Sr₂MgSb₂ (Cmc2₁, no. 36) / GGA-PBE / ΔHf: -0.94 eV/atom
Ba₂BiF (I4̄2d, no. 122) / r2SCAN meta-GGA / ΔHf: -2.12 eV/atom
PSCl₃ (P6₃mc, no. 186) / r2SCAN+D4 / ΔHf: -0.73 eV/atom
Li₅AuO₄ (C2/m, no. 12) / GGA-PBE / ΔHf: -1.54 eV/atom
CaV2O5 (Cmcm) / r2SCAN+rVV10 / ΔHf: -2.87 eV/atom
Na₂Nb₃SbO₁₁ (C2/m, no. 12), spin polarisation off / r2SCAN meta-GGA / ΔHf: -2.49 eV/atom
Be₂BrCl₃ (Pmn2₁, no. 31) / HSE06 hybrid DFT / ΔHf: -1.45 eV/atom
MnTcBr₆ (R3̄, no. 148) / r2SCAN+U+rVV10 / ΔHf: -0.78 eV/atom
Sr₂Bi (I4/mmm, no. 139) / r2SCAN meta-GGA / ΔHf: -0.94 eV/atom
Cs₃YF₆ (P1̄, no. 2) / r2SCAN meta-GGA / ΔHf: -3.56 eV/atom
CaAl2Ge2 (P-3m1) / r2SCAN meta-GGA / ΔHf: -0.48 eV/atom
MnCuAsS (Cmcm, no. 63) / r2SCAN meta-GGA / ΔHf: -0.37 eV/atom
Cr₂TaO₆ (Pna2₁, no. 33) / r2SCAN+U+rVV10 / ΔHf: -2.60 eV/atom
Ba₂Cu₂H₅Br (P6₃/mmc, no. 194) / r2SCAN+rVV10 / ΔHf: -0.60 eV/atom
Na₂LaBiS₄ (C2, no. 5) / HSE06+D3 / ΔHf: -1.49 eV/atom
ScMnCo4 (P-6m2) / r2SCAN meta-GGA / ΔHf: -0.13 eV/atom
ScCrF₅ (C2/c, no. 15) / r2SCAN+U+rVV10 / ΔHf: -3.56 eV/atom
MgNi₂Sn₄ (I4/mcm, no. 140) / r2SCAN+rVV10 / ΔHf: -0.05 eV/atom
TiTaV₂C₄ (I4/mmm, no. 139) / r2SCAN meta-GGA / ΔHf: -0.66 eV/atom
ScS (P6₃/mmc, no. 194) / GGA-PBE / ΔHf: -1.91 eV/atom; vs experiment: ScS (Fm-3m): formation enthalpy = -413 kJ/mol (powder, 298 K, mass-loss Knudsen effusion)
K₂LiCrI₆ (P3̄m1, no. 164) / r2SCAN+rVV10 / ΔHf: -1.16 eV/atom
LaAuSn (F4̄3m, no. 216), spin polarisation off / GGA-PBE / ΔHf: -0.87 eV/atom
LiZnPS₄ (I4̄, no. 82) / r2SCAN+rVV10 / ΔHf: -0.77 eV/atom
Ni4Zn3Al (Im-3m) / GGA-PBE / ΔHf: -0.34 eV/atom
In₂AlClF₄ (P4/mmm, no. 123) / r2SCAN+rVV10 / ΔHf: -2.63 eV/atom
BaZnS2 (P3121) / r2SCAN meta-GGA / ΔHf: -1.66 eV/atom
Cs6HgBiF2 (Fm-3m) / r2SCAN meta-GGA / ΔHf: -1.35 eV/atom
MoBe₂C₂ (P6₃/mmc, no. 194) / GGA-PBE / ΔHf: -0.20 eV/atom
AgC₂N₃ (P3₁21, no. 152) / r2SCAN+rVV10 / ΔHf: 0.39 eV/atom
NaIn₄Br₅ (Cmcm, no. 63) / r2SCAN+rVV10 / ΔHf: -0.90 eV/atom
La₂PdPtBi₂ (P3m1, no. 156) / HSE06 hybrid DFT / ΔHf: -1.16 eV/atom
ScFeCo4 (F-43m) / r2SCAN meta-GGA / ΔHf: -0.14 eV/atom